Computed values

* AlTa<sub>2</sub>W (P4/mmm): SCAN atomic volume 16.4 Å^3/atom
* ordered Hf<sub>0.5</sub>Zr<sub>0.5</sub>Co<sub>2</sub> (P-3m1): HSE06 (remark: doubtful: the cell isn't fully relaxed) theoretical electronic band gap 0.00 eV
* FeGaMnMo (F-43m): WC DOS within ~0.2 eV of E<sub>F</sub> 0.316 states/eV per atom, ⟨v<sub>F</sub>⟩ 2.627 10⁵ m/s
* ScTe<sub>4</sub> (P4/mcc): r2SCAN formation energy per atom -0.65 eV/atom
* CoGeLa (P4/nmm), magnetic ordering: ferromagnetic: PBEsol atomic volume 19.8 Å^3/atom; vs experiment: CoGeLa (P4/nmm): volume = 20.60 Å³/atom (diffraction)
* Co<sub>3</sub>CuPt<sub>2</sub> (C2/m), (001)-plane biaxial strain: -1.5%: PBEsol net spin moment 0.95 Bohr magnetons per atom
* C<sub>10</sub>H<sub>9</sub>N<sub>3</sub> (P-1), under an applied pressure of 2 GPa: r2SCAN+D3(BJ) (remark: doubtful: the cell isn't fully relaxed) theoretical lowest direct band-gap energy E<sub>dir</sub> 2.724 eV
* Ir<sub>4</sub>NiRu<sub>5</sub> (P4/mmm): r2SCAN formation energy per atom 0.02 eV/atom
* VTi2Si2C5 (P3m1): r2SCAN atomic volume 11.7 Å^3/atom
* F<sub>3</sub>NaTa (Imma): PBEsol wavenumber of the lowest-lying optical phonon at the Brillouin zone centre (negative if imaginary) -236.9 cm^-1
* RuTi<sub>3</sub> (P4/mmm): RPA@PBEsol (remark: doubtful: it includes the strain energy of another functional's geometry) structural energy difference relative to the Immm form 38.72 meV/atom
* Cu<sub>4</sub>PdSn (F-43m): rMS-RPBEl (remark: doubtful: it includes the strain energy of another functional's geometry) formation energy per atom -0.09 eV/atom
* FeIr<sub>3</sub> (P6<sub>3</sub>/mmc), lattice parameters set to WIr<sub>3</sub> values: r2SCAN theoretical electronic band gap 0.00 eV
* FeSbSe (P21/c), -1.2% biaxial strain in the (001) plane: HSE06 atomic volume 17.3 Å^3/atom
* SnTa<sub>3</sub> (Pm-3n): MACE-MPA-0 (machine-learned potential) atomic volume 18.6 Å^3/atom; vs experiment: volume = 18.36 Å³/atom (diffraction)
* CuGePSe (R3m), +1.5% biaxial strain in the (10-10) plane, other dimensions held: PBEsol theoretical electronic band gap 0.00 eV
* O<sub>3</sub>Sr<sub>2</sub>Zn (P-3m1): r2SCAN (remark: doubtful) reciprocal of the direction-averaged inverse hole effective mass 1.253 m_0
* Pb3In2O6 (I4/mmm): vdW-DF-cx (remark: doubtful: it includes the strain energy of another functional's geometry) formation energy per atom -1.23 eV/atom
* Au<sub>3</sub>Ca<sub>2</sub>In<sub>2</sub>Pd (P3m1), under an applied pressure of 2 GPa: PBEsol atomic volume 20.7 Å^3/atom
* Ag<sub>3</sub>Co<sub>3</sub>CuPt (P-4m2): PET-OMat-S (machine-learned potential) single-crystal elastic constant C44 49.07 GPa, ν (Hill average) 0.410
* AlMoNiTa (F-43m): vdW-DF-C09 formation energy per atom -0.15 eV/atom
* Pt<sub>2</sub>S<sub>8</sub>SnW (C2/m): r2SCAN average W-site bond length (6 nearest neighbors) 2.416 angstrom
* zinc-blende MgTe, under an applied pressure of 4.5 GPa: PBEsol reciprocal of the direction-averaged inverse hole effective mass 0.405 m_0
* alpha-O<sub>4</sub>Sr<sub>2</sub>V (I4/mmm), (001)-plane biaxial strain: +0.75%: mBEEF DOS within ~0.2 eV of E<sub>F</sub> 0.335 states/eV per atom, electron spin polarization in an energy window around E<sub>F</sub> 99.91 %, highest spin magnetic moment among all atomic sites 1.055 Bohr magnetons